First-principles data

| formula | symmetry | case | theory | remark | result | measured |
|---|---|---|---|---|---|---|
| PbGe₃ | P3m1 | on the lattice of SnGe3 | DFT (PBE) | - | density of states within about 0.2 eV of the Fermi level 0.175 states/eV per atom; mean Fermi velocity 4.196 10⁵ m/s | - |
| MoPtSi | F4̄3m | - | DFT (PBEsol) | - | density of states within about 0.2 eV of the Fermi level 1.247 states/eV per atom; mean Fermi velocity 2.468 10⁵ m/s | - |
| TaMoSe2Te2 | P3m1 | +2.4% biaxial strain in the (0001) plane, other dimensions held | rev-vdW-DF2 | - | density of states within about 0.2 eV of the Fermi level 0.523 states/eV per atom; mean in-plane stress, positive in tension 3.786 GPa | - |
| AgAu₂Bi | F4̄3m | on the lattice of AgAu2Sn | PBE+D3(BJ) | - | density of states within about 0.2 eV of the Fermi level 0.388 states/eV per atom; mean Fermi velocity 9.967 10⁵ m/s | - |
| CrB-type ThPt | - | - | DFT (r2SCAN) | - | density of states within about 0.2 eV of the Fermi level 0.613 states/eV per atom; mean Fermi velocity 5.817 10⁵ m/s; shear modulus (Hill average) 26.94 GPa; Young's modulus (Hill average) 75.59 GPa; Poisson's ratio (Hill average) 0.403; longitudinal speed of sound in a polycrystal 3.395 km/s | - |
| Fe₃CoB₄ | Imm2 | - | AM05 | - | density of states within about 0.2 eV of the Fermi level 0.609 states/eV per atom; spin polarisation near the Fermi level -58.59 %; largest spin moment on one atom 1.544 μB | - |
| Au₄InGe | P6̄m2 | - | BLYP | - | density of states within about 0.2 eV of the Fermi level 0.310 states/eV per atom | - |
| WRu₃N₄ | P3̄m1 | - | DFT (PBEsol) | - | density of states within about 0.2 eV of the Fermi level 0.982 states/eV per atom | - |
| HfTi2Si2 | I4/mmm | - | DFT (PBE) | - | density of states within about 0.2 eV of the Fermi level 0.685 states/eV per atom | - |
| Tl | P6₃/mmc | - | DFT (PBEsol) | - | density of states within about 0.2 eV of the Fermi level 0.424 states/eV per atom; mean Fermi velocity 11.36 10⁵ m/s; shear modulus (Hill average) 6.11 GPa; Young's modulus (Hill average) 17.33 GPa; elastic constant C11 38.39 GPa; elastic constant C12 33.56 GPa | shear modulus = 2.67 GPa, Young's modulus = 8 GPa (298 K), C11 = 41.9 GPa (α-Tl, hcp), C12 = 35.4 GPa (alpha, hcp, single crystal, 295 K, adiabatic) |
| MoNbS4 | Cmmm | - | SCAN | - | density of states within about 0.2 eV of the Fermi level 0.648 states/eV per atom | - |
| TiMoN | I4₁md | +1.6% biaxial strain in the (001) plane, other dimensions held | DFT (PBE) | - | density of states within about 0.2 eV of the Fermi level 0.943 states/eV per atom; energy relative to the unstrained cell 10.91 meV/atom; mean in-plane stress, positive in tension 8.588 GPa | - |
| Ga₄C | P4̄3m | at 6 GPa | DFT (r2SCAN) | - | density of states within about 0.2 eV of the Fermi level 0.294 states/eV per atom | - |
| CeNi₄Al | Cmmm | - | rSCAN | doubtful | density of states within about 0.2 eV of the Fermi level 1.015 states/eV per atom | - |
| rock-salt SiC | Fm-3m | +3% biaxial strain in the (001) plane | PBEsol+D3 | - | density of states within about 0.2 eV of the Fermi level 0.150 states/eV per atom; mean Fermi velocity 5.389 10⁵ m/s; energy relative to the unstrained cell 19.44 meV/atom; mean in-plane stress, positive in tension 11.74 GPa | - |
| RuNiSi4 | R-3m | at 2.5 GPa | DFT (PBEsol) | - | density of states within about 0.2 eV of the Fermi level 0.341 states/eV per atom | - |
| MnFePdNi | P4mm | +2.25% shear strain between [100] and [001] | DFT-LDA | - | density of states within about 0.2 eV of the Fermi level 0.821 states/eV per atom; mean Fermi velocity 3.157 10⁵ m/s; spin polarisation near the Fermi level -46.17 %; largest spin moment on one atom 3.443 μB | - |
| TlInP₂ | P4/mmm | - | DFT (r2SCAN) | - | density of states within about 0.2 eV of the Fermi level 0.353 states/eV per atom; mean Fermi velocity 8.469 10⁵ m/s | - |
| PtCo₂NiB₄ | Pm | on the lattice of FeCo2NiB4 | DFT-LDA | - | density of states within about 0.2 eV of the Fermi level 0.474 states/eV per atom | - |
| HfWN | P31m | +0.8% biaxial strain in the (11-20) plane | DFT-LDA | - | density of states within about 0.2 eV of the Fermi level 0.295 states/eV per atom; energy relative to the unstrained cell 2.760 meV/atom; mean in-plane stress, positive in tension 4.341 GPa | - |
| LaScAlN₃ | I4mm | on the lattice of YScAlN3 | DFT (PBE) | doubtful | density of states within about 0.2 eV of the Fermi level 0.047 states/eV per atom | - |
| PdAl₂ | Fm3̄m | - | DFT-LDA | - | density of states within about 0.2 eV of the Fermi level 0.391 states/eV per atom; mean Fermi velocity 10.48 10⁵ m/s | - |
| ordered HfS₁.₅Se₀.₅ | P3m1 | on the lattice of Mo2S3Se | PBE+D3(BJ) | - | density of states within about 0.2 eV of the Fermi level 0.413 states/eV per atom | - |
| NaCuF₂ | P4/mmm | - | WC | doubtful | density of states within about 0.2 eV of the Fermi level 0.232 states/eV per atom | - |
| Ba₂RuTaO₆ | P4/mmm | +3% biaxial strain in the (001) plane, other dimensions held | SCAN | - | density of states within about 0.2 eV of the Fermi level 0.488 states/eV per atom; largest spin moment on one atom 0.000 μB | - |
| L12 Fe3Pt | Pm-3m | -2% uniaxial strain along [001] | DFT (PBEsol) | - | density of states within about 0.2 eV of the Fermi level 1.149 states/eV per atom; spin polarisation near the Fermi level -38.46 %; largest spin moment on one atom 2.550 μB; energy relative to the unstrained cell 1.058 meV/atom; uniaxial stress, positive in tension -1.232 GPa | unstrained Fe3Pt (Pm-3m): ordered moment = 2.7 μB (for Fe) |
| WSbBr | P6̄m2 | on the lattice of WAsBr | PBE+D3(BJ) | - | density of states within about 0.2 eV of the Fermi level 0.700 states/eV per atom | - |
| NiO | - | 2D sheet, +1% biaxial strain in its plane | PW91 | - | density of states within about 0.2 eV of the Fermi level 0.662 states/eV per atom; spin polarisation near the Fermi level -48.41 %; largest spin moment on one atom 0.977 μB | - |
| TiMoS3 | P21/m | -2.25% biaxial strain in the (001) plane, other dimensions held | WC | - | density of states within about 0.2 eV of the Fermi level 0.339 states/eV per atom | - |
| RuCoNiSi₆ | P3m1 | - | DFT (PBEsol) | - | density of states within about 0.2 eV of the Fermi level 0.359 states/eV per atom | - |
| Ti3Zr3C4 | P3m1 | - | DFT (r2SCAN) | - | density of states within about 0.2 eV of the Fermi level 0.262 states/eV per atom | - |
| rock-salt BP | - | - | optB88-vdW | - | density of states within about 0.2 eV of the Fermi level 0.381 states/eV per atom; mean Fermi velocity 11.15 10⁵ m/s | - |